How well do first-principles methods describe rhombohedral perovskite BiAlO3?

### Lattice constant a
| source | value | notes |
|---|---|---|
| hybrid DFT (HSE06) | 5.365 Å | calculated |
| DFT (r2SCAN) | 5.369 Å | calculated |
| DFT-PBEsol | 5.363 Å | calculated |
| DFT-PBE | 5.424 Å | calculated |
| PBE+D3(BJ) | 5.378 Å | calculated |
| measured | 5.375 Å | trigonal |
| measured | 5.375 Å | powder |

### Static dielectric constant
| source | value | notes |
|---|---|---|
| r2SCAN0 | 36.8 | calculated |
| DFT (r2SCAN) | 47.6 | calculated |
| PBE+D3(BJ) | 54.73 | calculated |
| r2SCANh | 44.2 | calculated |
| hybrid DFT (HSE06) | 41.4 | calculated |
| DFT-PBE | 50.4 | calculated |
| r2SCAN+D3(BJ) | 51.15 | calculated |
| r2SCAN+D3(BJ)-ATM | 50.1 | calculated |
| DFT-PBEsol | 53.95 | calculated |
| measured | 94.2 | rhombohedral, ceramic, 298 K |

### Density
| source | value | notes |
|---|---|---|
| r2SCAN0 | 8.58 g/cm³ | calculated |
| r2SCANh | 8.53 g/cm³ | calculated |
| hybrid DFT (HSE06) | 8.49 g/cm³ | calculated |
| DFT-PBEsol | 8.573 g/cm³ | calculated |
| HSE06+D3 | 8.82 g/cm³ | calculated |
| r2SCAN+rVV10 | 8.58 g/cm³ | calculated |
| DFT (r2SCAN) | 8.47 g/cm³ | calculated |
| r2SCAN+D4 | 8.57 g/cm³ | calculated |
| r2SCAN+U | 8.47 g/cm³ | calculated |
| optB86b-vdW | 8.46 g/cm³ | calculated |
| rev-vdW-DF2 | 8.44 g/cm³ | calculated |
| DFT-PBE | 8.237 g/cm³ | calculated |
| PBE+D3(BJ) | 8.508 g/cm³ | calculated |
| vdW-DF-cx | 8.54 g/cm³ | calculated |
| measured | 8.201 g/cm³ | perovskite, from unit-cell volume |

### Lattice constant c
| source | value | notes |
|---|---|---|
| PBE+D3(BJ) | 13.27 Å | calculated |
| DFT-PBEsol | 13.25 Å | calculated |
| DFT-PBE | 13.48 Å | calculated |
| DFT (r2SCAN) | 13.33 Å | calculated |
| hybrid DFT (HSE06) | 13.36 Å | calculated |
| measured | 13.391 Å | powder |
| measured | 13.393 Å | trigonal |